Computed values

Ta5W3 in P4/mmm, (1 0 3) face
functional: r2SCAN+rVV10
specific surface energy: 3.4 J m⁻²

Nb5Cu4Si4 in I4/m, temperature: 1600
functional: PET-MAD
thermal expansion anisotropy (α_max − α_min along the cell axes) from 300 K to 1600 K in MD with a universal potential: 2.2 ppm/°C

Ba3PdBi2 in Pnma
functional: r2SCAN+rVV10
G-modulus: 17 GPa
Young's modulus: 42 GPa

U3Fe2Si7 in Cmmm
functional: DFT (r2SCAN)
cell volume per atom: 16 Å³ per atom
observed: volume 16.44 Å³/atom (diffraction)

NiAl3 in Pnma
functional: DFT (r2SCAN)
G-modulus: 74 GPa
Young's modulus: 185 GPa
observed: Young's modulus 143 GPa

Sr7ZnAl12O24Se2 in R3m
functional: hybrid DFT (HSE06)
calculated E_g^SOC: 3.81 eV
ρ_calc: 3.28 g/cc
energy above the convex hull of competing phases: 25 meV per atom

Ba4SiAs4 in P-43n, neutral vacant Si site
functional: r2SCAN+rVV10
ΔM_tot per vacancy: 0.00 μB

Sn7TaW8O32 in P1
functional: DFT (r2SCAN)
largest atom-resolved magnetic moment: 0.13 μB
μ_0M: 0.01 T
abs(P(E_F)): 34 %
min(E_non-FM) − E_FM: 14 meV per magnetic atom

Hg7Cd8IrSe8S8 in P1
functional: r2SCAN+rVV10
magnetization M: 0.0 μ_B/atom

MgHgZn2S4 in I-4
functional: DFT (r2SCAN)
ρ_calc: 4.62 g/cc
energy above the convex hull of competing phases: 23 meV per atom
cohesion energy: 3.05 eV atom⁻¹

α-Nd2S3
functional: HSE06+D3
remark: 4f levels left out
calculated bandgap energy: 1.2 eV
observed: Nd2S3 (phase not stated): band gap 2.7 eV

Sr3PbI8 in P63mc
functional: DFT (r2SCAN)
ΔH_f: -1.6 eV atom⁻¹

NiGeSb in Pbca
functional: r2SCAN+rVV10
ΔH_f: -0.2 eV atom⁻¹

Cu2SiSe3 in Cc
functional: r2SCAN+rVV10
cell volume per atom: 20 Å³ per atom

AlSiTe in R-3m
functional: r2SCAN+rVV10
calculated bandgap energy: 1.0 eV

CdZrTeO6 in P312
functional: r2SCAN+rVV10
cell volume per atom: 13 Å³ per atom

B2 ScRu in Pm-3m, (210) surface
functional: DFT (r2SCAN)
E_vac − E_F: 3.7 eV

Sb4Te3Se3 in Cm, (40-1) surface
functional: r2SCAN+D4
specific surface energy: 0.3 J m⁻²

Zr2Rh5Al in Pbam
functional: DFT (r2SCAN)
G-modulus: 96 GPa
Young's modulus: 250 GPa

Sr3Al2O6 in R32
functional: DFT (r2SCAN)
cell volume per atom: 15 Å³ per atom

SrPtSi2 in Cmcm, (111) surface
functional: r2SCAN+rVV10
specific surface energy: 1.2 J m⁻²

AgAlS2 in P3m1
functional: DFT (r2SCAN)
calculated bandgap energy: 2.3 eV
observed: AgAlS2 (I-42d): band gap 3.13 eV (single crystal, room-temperature gap)

TiNb3O6 in R-3, neutral vacant O site, O-rich conditions
functional: r2SCAN+U
formation energy E_f: 6.0 eV

Ag2AlBS4 in I-4
functional: r2SCAN+rVV10
smallest vertical gap to the next band up among states near the conduction band edge: 0.04 eV
m*_e along the lightest axis: 0.29 m_0
effective electron mass m_n* in the direction of largest mass: 0.33 m_0
energy separation between the CBM and the opposite-spin conduction band edge: 0.00 eV
vertical energy gap from the conduction band edge to the next band up: 0.06 eV
closest approach in energy of the top valence band to the next lower band around the VBM: 0.40 eV

EuAu2Hg in Cmcm, (310) surface
functional: DFT (r2SCAN)
E_vac − E_F: 4.3 eV

Mn6Fe7 in R-3m, (0001) face
functional: DFT (r2SCAN)
DFT-r2SCAN COOH adsorption energy: -1.92 eV
DFT-r2SCAN HCOO adsorption energy: -2.83 eV
r2SCAN adsorption energy difference (COOH minus HCOO): 0.909 eV

Rb3Sc2Cl9 in R-3c
functional: r2SCAN+rVV10
cell volume per atom: 27 Å³ per atom

Ti3N2 in C2/m, (311) surface
functional: DFT (r2SCAN)
specific surface energy: 1.8 J m⁻²

ZrFe2Si2 in I4/mmm, (001) surface
functional: RPBE
remark: relaxed again to a c axis 11% shorter than its try's
RPBE ΔE_ads(*H): -0.19 eV
RPBE ΔE_ads(*N): -0.70 eV
hydrogen adsorption energy minus nitrogen adsorption energy calculated with the RPBE functional: 0.51 eV

Cu2MgO3 in Pmmn, (110) surface
functional: DFT (r2SCAN)
remark: on (110), O next to Cu and Mg, H to O
adsorption energy ΔE_ads of H2O dissociated into neighboring fragments, calculated with r2SCAN: -1.69 eV

Fe5Ni6Ge in P4/mmm, (0 0 1) face
functional: DFT (r2SCAN)
E_vac − E_F: 4.3 eV

GdCo2Ni2B in Cmm2
functional: DFT (r2SCAN)
ρ_calc: 9.07 g/cc
energy above the convex hull of competing phases: 60 meV per atom
cohesion energy: 5.11 eV atom⁻¹
density of states at the Fermi level: 0.78 per eV per atom